Calculated properties

When CuVPCl (Fmm2) is calculated with DFT-LDA (remark: not the ground state), the theoretical energy gap is 0.00 eV.
When ordered AlP0.5As0.25Sb0.25 (Amm2) is calculated with PBEsol+D3(BJ), the formation energy is -0.31 eV per atom.
When Na2GeO3 (Cmc21) (+3% biaxial strain in the (001) plane) is calculated with WC, the theoretical energy gap is 3.01 eV.
When rock-salt tin telluride (Fm-3m) is calculated with DFT (PBEsol), the polycrystalline shear modulus in the Voigt-Reuss-Hill approximation is 31.22 GPa, the E_Hill is 76.93 GPa, the C11 is 139.3 GPa, the C12 is 2.12 GPa, the C44 is 17.27 GPa and the Poisson's ratio from the Hill-averaged bulk and shear moduli is 0.232. In experiments on it, the shear modulus is 20.8 GPa (isotropic average of measured elastic constants), the Young's modulus is 51.2 GPa (ultrasonic pulse echo), the C11 is 109.3 GPa (cubic, 293 K), the C12 is 7.5 GPa (298 K), the C44 is 11.72 GPa (298 K) and the Poisson's ratio is 0.3 (ultrasonic pulse echo).
We ran MACE-MPA-0 (machine-learned potential) on InGaPAs (P1) (P1 order with 58% unlike pairs) and found that its relative energy E_rel (reference: I212121 ordering) is 0.258 meV/atom.
When cubic cesium manganese fluoride (Pm-3m) is calculated with PET-OMat-S (machine-learned potential) (remark: not the ground state), the longitudinal sound velocity v_l (polycrystalline) is 4.478 km/s, the polycrystalline shear wave velocity is 2.457 km/s and the Debye temperature (elastic) is 317.1 K.
When a sheet of ZnTeMoO6 is calculated with r2SCAN meta-GGA, the directionally averaged hole effective mass (harmonic mean) is 3.691 m_e.
We ran vdW-DF-cx on Cu4BN2Cl (P4/mmm) and found that its V/N is 12.0 Å^3/atom.